Within DFT-r2SCAN, L12 TiPd3 (-1.5% [111] uniaxial strain) is found to have a computed band gap of 0.00 eV. Within DFT-r2SCAN, CsGaSe2 (cesium gallium selenide) (C2/c, #15) is found to have a hole effective mass (harmonic mean over directions) of 1.540 m0. chalcopyrite AgInS2 was studied in DFT-HSE06, where its V/N equals 24.8 Å³/atom. As measured, it has a volume of 24.16 Å³/atom (diffraction). B4N3P (Cm, #8) was studied in GFN1-xTB (tight binding), where its longitudinal sound velocity vl (polycrystalline) equals 13.72 km s⁻¹, its speed of sound (shear waves, polycrystal) equals 8.605 km s⁻¹ and its Debye characteristic temperature from elastic data equals 1450 K. Lu2ScInGaN5 (Imm2) was studied in DFT-r2SCAN, where its enthalpy of formation equals -1.23 eV per atom. Within DD-r2SCANH, Mg2NF (R-3m, #166) is found to have a computed direct band gap of 2.994 eV. Within DFT-r2SCAN, Li2BiSbS4 (P2/m) is found to have an electron effective mass m* of 0.30 m0. HgMg3Te3Se (R3m, #160) was studied in LAK, where its V/N equals 33.5 Å³/atom. LiCaZnF6 (lithium calcium zinc fluoride) (P312, #149) (at the lattice parameters of LiSrZnF6) was studied in DFT-r2SCAN (remark: doubtful: a missing or small moment may come from starting with too little spin, or none), where its electronic DOS in a window of about ±0.2 eV centered on the Fermi energy equals 1.094 states/eV per atom. Within PET-MAD-S 1.6 (machine-learned potential), Ba4HfSnO8 (barium hafnium tin oxide) (Cmmm, #65) is found to have a V/N of 16.5 Å³/atom. GaAl2N3 (P3m1) (-3% uniaxial strain along [0001]) was studied in LDA (VWN), where its computed direct band gap equals 3.215 eV. When GaAl2N3 (alloy, P63mc) is measured, the band gap is 4.87 eV (film, optical transmittance and reflectance). Within DFT-r2SCAN, alpha-Sn (-3% [110] uniaxial strain) is found to have an electronic DOS in a window of about ±0.2 eV centered on the Fermi energy of 0.038 states/eV per atom, a strain-induced change in total energy of 6.730 meV per atom and an applied uniaxial stress (σ > 0 for tension) of -1.963 GPa. YBiCu2O4 (yttrium bismuth copper oxide) (P-3m1, #164) (m/n superlattice, m = 1, n = 1) was studied in DFT-HSE06, where its strong-absorption edge at α = 10 × 10⁴ cm⁻¹ equals 3.483 eV, its reflectance (589 nm) equals 14.00 %, its index of refraction at 589 nm equals 2.196, its imaginary part of the refractive index at 589 nm equals 0.000, its index of refraction at 193 nm equals 2.084 and its imaginary part of the refractive index at 193 nm equals 1.249. Within DFT-PBEsol, intermetallic WCrMo (Fmm2, #42) is found to have a V/N of 14.1 Å³/atom. Ca4Cu4SbAs3 (I4mm, #107) (under 20 GPa pressure) was studied in DFT-HSE06, where its electronic DOS in a window of about ±0.4 eV centered on the Fermi energy equals 0.060 states/eV per atom. Within r2SCAN+rVV10, CuIrS2 (copper iridium sulfide) (P2_1/m, #11) (remark: doubtful) is found to have a hole effective mass (harmonic mean over directions) of 0.746 m0. HfZrTi2Nb2N6 (Amm2, #38) was studied in AM05 (remark: doubtful: it includes the strain energy of another functional's geometry), where its enthalpy of formation equals -1.58 eV per atom. Within DFT-r2SCAN, CaCuCN (P4/nmm) is found to have a computed band gap of 0.00 eV. LaAgCdP2 (lanthanum silver cadmium phosphide) (P3m1, #156) (at the lattice parameters of LaAgCdAs2) was studied in DFT-r2SCAN, where its mean nearest-neighbor separation equals 2.764 Å and its average nearest-neighbor distance at the 7-coordinate P site equals 2.886 Å. Within DFT-r2SCAN, BaCaF2 (R-3m) is found to have a lowest ω_opt(Γ) (< 0 if imaginary) of 108.8 1/cm. LaZnPO (P4/nmm, #129) was studied in DFT-PBEsol, where its lowest ω_opt(Γ) (< 0 if imaginary) equals 68.82 1/cm, its κl,avg (300 K) equals 8.795 W/m-K, its κL (⊥ c, 300 K) equals 11.20 W/m-K, its c-axis phonon thermal conductivity κph at T = 300 K equals 3.976 W/m-K and its directionally averaged lattice thermal conductivity at 300 K without isotope scattering equals 8.966 W/m-K. D022 VNi3 (+0.8% [001] uniaxial strain) was studied in DFT-r2SCAN (remark: without LO-TO splitting), where its highest Γ-point phonon frequency equals 280 1/cm. ZnMg3S3Se (R3m, #160) ((11-20) biaxial strain, ε = +1.5%) was studied in SevenNet-l3i5+D3(BJ) (machine-learned potential), where its strain-induced change in total energy equals 3.001 meV per atom and its mean in-plane stress σ∥ (positive = tensile) equals 1.443 GPa. Sr2AuP (strontium gold phosphide) (R3m, #160) was studied in DFT-PBEsol, where its lowest ω_opt(Γ) (< 0 if imaginary) equals 60.81 1/cm, its κl,avg (300 K) equals 1.021 W/m-K, its κL (⊥ c, 300 K) equals 1.105 W/m-K, its c-axis phonon thermal conductivity κph at T = 300 K equals 0.854 W/m-K and its directionally averaged lattice thermal conductivity at 300 K without isotope scattering equals 1.022 W/m-K. BaHfSiO5 (C2/c, #15) was studied in MACE-MPA-0 (machine-learned potential), where its V/N equals 14.6 Å³/atom. Ga4Al2P3As3 (P-4m2) (+1.5% uniaxial strain along [100]) was studied in DFT-r2SCAN, where its lowest ω_opt(Γ) (< 0 if imaginary) equals 61.73 1/cm, its one-third of the trace of the high-frequency dielectric tensor equals 9.462 and its mean long-wavelength refractive index equals 3.076. Within mBJ, B7N5P2 (I-4m2, #119) (under 20 GPa pressure) is found to have a computed band gap of 1.31 eV. Within DFT (LDA), Ga3BN2P2 (P-4m2, #115) is found to have an enthalpy of formation of -0.43 eV per atom. MgCN2 (Pnma, #62) was studied in DD-RSH-CAM, where its computed band gap equals 7.20 eV. intermetallic SrNiMn2 (R3m, #160) was studied in DFT (LDA) (remark: not the ground state), where its electronic DOS in a window of about ±0.2 eV centered on the Fermi energy equals 1.170 states/eV per atom, its mean magnitude of the group velocity on the Fermi surface equals 2.056 10⁵ m/s, its spin polarization near EF equals -57.66 % and its maximum atom-resolved spin moment equals 3.421 Bohr magnetons. Ag3AuTeSe (R3, #146) (+1.6% (0001) biaxial strain, out-of-plane dimension fixed) was studied in DFT-r2SCAN, where its computed direct band gap equals 1.077 eV. CsKAuSb (Ama2) was studied in DFT-r2SCAN, where its ε(0) equals 12.0.